Simulation summary

MoSe₂, ultrathin sheet, -1.5% biaxial strain in its plane by HSE → calculated smallest direct gap 2.090 eV
CdHgZn₂S₄ (space group Cm, #8) by GGA-PBE → hole mass (harmonic mean over directions) 0.304 m_e
SnSi₃O₈ (space group Fmm2, #42) by SevenNet-0 (machine-learned potential) (remark: without LO-TO splitting) → top optical phonon 1161 cm-1
WCrO₆ (space group P4/mmm, #123) by SCAN → density of states within about 0.2 eV of the Fermi level 0.395 states/eV per atom
Sr2HfTiO6 (space group P4mm), +3% biaxial strain in the (001) plane by MACE-MPA-0+D3(BJ) (machine-learned potential) → energy relative to the unstrained cell 24.01 meV/atom, mean in-plane stress, positive in tension 9.322 GPa
Cu2InGaO4 (space group P-3m1), -1.2% biaxial strain in the (0001) plane by GGA-PBEsol → strain normal to the (0001) plane 0.645 %
ScYAl₂O₆ (space group P3̄m1, #164) by GGA-PBE → calculated band gap 3.8 eV
BN (space group P-6m2) by GW (G₀W₀@PBE) → calculated band gap 6.0 eV; vs observed: optical gap = 6.04 eV (deep-UV cryogenic micro-photoluminescence of the exciton)
SnGe₁₃ (space group Cm, #8), -2% biaxial strain in the (010) plane by GGA-PBE → volume 24 Å³/atom
AuCuSnBi (space group P2/m) by GGA-PBE → density of states within about 0.2 eV of the Fermi level 0.406 states/eV per atom
GaAl₂N₃ (space group Cm, #8), Cm order with 44% unlike pairs by HSE06@PBE → calculated smallest direct gap 4.660 eV; vs observed: GaAl2N3 (alloy, P63mc): band gap = 4.87 eV (film, optical transmittance and reflectance)
In₂Ga₂P₃Sb (space group Amm2, #38), Amm2 order by GGA-PBEsol → calculated band gap 0.0 eV
cubic Cs₃Sb by GGA-PBE → calculated smallest direct gap 0.989 eV; vs observed: Cs3Sb (alloy, Fd-3m): band gap = 1.6 eV (300 K)
Al₄P₂AsSb (space group Pmm2, #25), +1.5% uniaxial strain along [001] by GGA-PBE → energy relative to the unstrained cell 1.250 meV/atom, uniaxial stress, positive in tension 1.145 GPa
delafossite ScAgO₂ by GGA-PBEsol → static permittivity 13
NiH (space group Fm3̄m, #225) by GGA-PBE → bulk modulus 198 GPa; vs observed: bulk modulus = 191 GPa (gamma2, fcc metal lattice with octahedral H (rocksalt), powder, 300 K, x-ray diffraction equation of state)
KAuS (space group Cmcm, #63), -1.6% uniaxial strain along [001] by AM05 → hole mass (harmonic mean over directions) 0.876 m_e
Ba3HfTi2O9 (space group Amm2) by GGA-PBEsol (remark: doubtful: it includes the strain energy of another functional's geometry) → energy of formation -3.3 eV/atom
Ga₃PSb₂ (space group P3m1, #156), on the lattice of In3PSb2 by GGA-PBE → density of states within about 0.2 eV of the Fermi level 0.115 states/eV per atom
HfTeF₂ (space group P4/mmm, #123), +2% biaxial strain in the (001) plane, other dimensions held by TPSS → energy relative to the unstrained cell 10.55 meV/atom, mean in-plane stress, positive in tension 4.003 GPa
GeSi₃ (space group P4̄m2, #115) by PET-OMAD-S (machine-learned potential) → volume 21 Å³/atom
TaTe4 (space group P4/mcc) by WC → energy of formation -0.3 eV/atom
Ge₄P₂BrCl, ultrathin sheet, +1.5% uniaxial strain in its plane, at right angles to a shortest lattice vector by GGA-PBEsol (remark: doubtful) → ionization energy 5.4 eV
V₂Cr₂BP₂ (space group P6̄2m, #189) by GGA-PBE → largest spin moment on one atom 0.230 μB
MoB₂ (space group P6₃/mmc, #194), at 8 GPa by GGA-PBEsol → lattice constant a 2.975 Å, lattice constant c 13.79 Å, density 7.389 g/cm³, mean distance to the nearest neighbour 1.916 Å; vs observed: MoB2 (AlB2 type, P6/mmm) at ambient pressure: density = 7780 kg/m³
Pd2AgSn2 (space group P3m1) by r²SCAN → energy of formation -0.4 eV/atom
Li₃VO₄ (space group Pmn2₁, #31), +1.5% biaxial strain in the (001) plane, other dimensions held by GGA-PBEsol → energy relative to the unstrained cell 1.861 meV/atom, mean in-plane stress, positive in tension 2.364 GPa
NdS (space group Fm3̄m, #225), +1.2% uniaxial strain along [001] by CHGNet 0.3.0 (machine-learned potential) (remark: without LO-TO splitting) → top optical phonon 179 cm-1
hexagonal close-packed Lu, -2.25% uniaxial strain along [0001] by GGA-PBE → mean transverse strain 0.404 %
Sc4HfZrSi2O14 (space group Cm) by GGA-PBE → calculated smallest direct gap 4.480 eV
Te₈Se (space group C2, #5) by LDA (remark: without LO-TO splitting) → top optical phonon 164 cm-1
La3Ti2AlO9 (space group P4/mmm) by GGA-PBEsol → volume 12 Å³/atom